Fe1 Ir1 Pt2 (Cmmm, No. 65) was studied in r2SCAN, where its volume equals 14.4 Å³ per atom.
Hf1 Mg2 Sc1 (P4mm, No. 99) was studied in r2SCAN, where its volume equals 22.7 Å³ per atom.
Ca3 Pt2 Zn1 (Pnma, No. 62) was studied in r2SCAN, where its volume equals 23.8 Å³ per atom.
MgAu6Ge2 (C2/m) was studied in r2SCAN, where its volume equals 18.7 Å³ per atom.
Within r2SCAN+rVV10, Br6 Cs2 La1 Tl1 (P21/c, No. 14) is found to have a volume of 40.9 Å³ per atom.
Lu(CO3)(OH) (P212121, No. 19) was studied in r2SCAN, where its volume equals 9.9 Å³ per atom.
Within r2SCAN, Al5 Cu1 Se8 (F-43m, No. 216) is found to have a volume of 20.9 Å³ per atom.
Within r2SCAN, Ca3 Ni2 Sn7 (Cmmm, No. 65) is found to have a volume of 24.1 Å³ per atom.
Co2 Sb2 V1 Y1 (Pmn21, No. 31) was studied in r2SCAN, where its volume equals 18.4 Å³ per atom.
Within r2SCAN, As4 Cr3 Fe1 (P2/m, No. 10) is found to have a volume of 16.6 Å³ per atom.
As2 Ge5 Te8 (C2/m, No. 12) was studied in r2SCAN+rVV10, where its volume equals 26.8 Å³ per atom.
Within r2SCAN, GeRuS (Pmn21) is found to have a volume of 15.9 Å³ per atom.
Hf4 Mn1 (I4/m, No. 87) was studied in r2SCAN, where its volume equals 19.7 Å³ per atom.
Within r2SCAN+rVV10, C6H18N4O4 (P21/c, No. 14) is found to have a volume of 7.9 Å³ per atom. In the lab, it shows a volume of 8.65 Å³/atom (298 K, diffraction).
Co5 Ge2 (P63cm, No. 185) was studied in r2SCAN, where its volume equals 11.7 Å³ per atom.
Within r2SCAN+rVV10, Ce1 K4 La3 Te8 (R-3m, No. 166) is found to have a volume of 38.2 Å³ per atom.
Within r2SCAN, Hf2 Mn1 Ru1 (P4/mmm, No. 123) is found to have a volume of 17.1 Å³ per atom.
Within r2SCAN+rVV10, Hg2 Na1 O4 Tc1 (I-4m2, No. 119) is found to have a volume of 22.6 Å³ per atom.
Cr3 Mn3 O16 Ti2 (P1, No. 1) was studied in r2SCAN+U, where its volume equals 10.6 Å³ per atom.
Within r2SCAN, Fe1 Pd1 Y4 (C2/c, No. 15) is found to have a volume of 26.0 Å³ per atom.
Within r2SCAN+rVV10, Br8 Pa1 Rb2 Tl1 (P2/m, No. 10) is found to have a volume of 41.9 Å³ per atom.
Li3 Sc2 Se6 Tb1 (C2/m, No. 12) was studied in r2SCAN, where its volume equals 21.6 Å³ per atom.
Within r2SCAN+rVV10, La1 Rb2 S4 Y1 (P2/m, No. 10) is found to have a volume of 28.7 Å³ per atom.
Ba3 In1 P1 (C2/m, No. 12) was studied in r2SCAN+rVV10, where its volume equals 41.3 Å³ per atom.